First-principles data

[r²SCAN+rVV10] GeSb2S4 in R3m, uniaxial [0001] strain of -1% (remark: doubtful: the gap is so narrow that the bands may be inverted): direction-averaged hole mass mh (harmonic mean) = 1.575 m_0
[PBEsol+D3(BJ)] ordered In0.5Al0.5P0.5As0.5 in Pmm2, uniaxial [100] strain of +2%: direction-averaged hole mass mh (harmonic mean) = 0.177 m_0
[GFN1-xTB (tight binding)] platinum(IV) sulfide in P-3m1, -1% isotropic strain within the (0001) plane (remark: without LO-TO splitting): maximum zone-center phonon frequency (no LO-TO splitting) = 249 cm-1 [experiment: PtS2 (P-3m1): highest zone-centre phonon = 343 cm⁻¹ (film, Raman)]
[LDA] ordered Na1.5Li0.5ZnS2 in Imm2 (remark: doubtful): direction-averaged hole mass mh (harmonic mean) = 1.087 m_0
[PET-OMAD-S+D3(BJ) (machine-learned potential)] InBNP in P-6m2 (remark: doubtful: it relaxed to a cell whose proportions differ from the given one's by over 8%): volume = 15.6 Å³ per atom
[PBE] ordered Mg0.25Zn0.75O in I-42m (remark: doubtful): one-third of the trace of the high-frequency dielectric tensor = 4.340, directionally averaged long-wavelength refractive index = 2.083
[Stillinger-Weber (force field)] Zn3SeTe2 in P63mc: volume = 26.5 Å³ per atom
[PBE] Ni2Cu9In9 in P2/m: total magnetic moment per atom = 0.00 Bohr magnetons per atom